Within PBEsol, AgSn₂Sb (P2/m, #10) (P2/m order with 67% unlike pairs) is found to have an average volume per atom of 25.7 Å³ per atom.
Sn₃PbO₈ (Pm, #6) (+2% biaxial strain in the (001) plane) was studied in SCAN+rVV10, where its median of the optical transition energies equals 6.944 eV.
Within r²SCAN, K₂GeI₆ (I4/m, #87) (remark: doubtful: the cell is unstable against strain in DFT) is found to have a K0 of 13 GPa.
RbKMoCl4Br2 (C2) (+1.2% uniaxial strain along [001]) was studied in PBEsol+DMFT, where its maximum long-time d-shell magnetic moment in the paramagnetic phase equals 1.860 μB and its maximum short-time (τ = 0) d-shell moment equals 2.277 μB.
Within PBEsol, MoNi7 (Fm-3m) is found to have an average volume per atom of 11.0 Å³ per atom.
Within PBE0@PBE, Sr₂ZrSnO₆ (Pmm2, #25) is found to have a calculated E_gap of 5.10 eV.
Within PET-OMAD-S (machine-learned potential), Ta₄IrRhAl₆ (P3̄m1, #164) is found to have a K0 of 175 GPa.
Within PBEsol, K₂TeCl₄Br₂ (I4/mmm, #139) is found to have a ΔHf of -1.25 eV atom⁻¹.
BeSnPAs (Cc) was studied in PET-OMAD-S (machine-learned potential), where its K0 equals 68 GPa.
Within r2SCAN+rVV10, HfZrRuCo (F-43m) is found to have a ΔHf of -0.55 eV atom⁻¹.
Within HSE06, layered perovskite Ca₃Ti₂O₇ (-0.75% biaxial strain in the (001) plane) is found to have a calculated Eg^dir of 4.101 eV. Measurements on unstrained Ca3Ti2O7 (Cmc21) find a band gap of 3.94 eV (single crystal, 300 K, optical absorption).
Cd₂Hg₂STe₃ (P3m1, #156) was studied in Stillinger-Weber (force field) (remark: without LO-TO splitting), where its ω_max(Γ) equals 314 cm-1.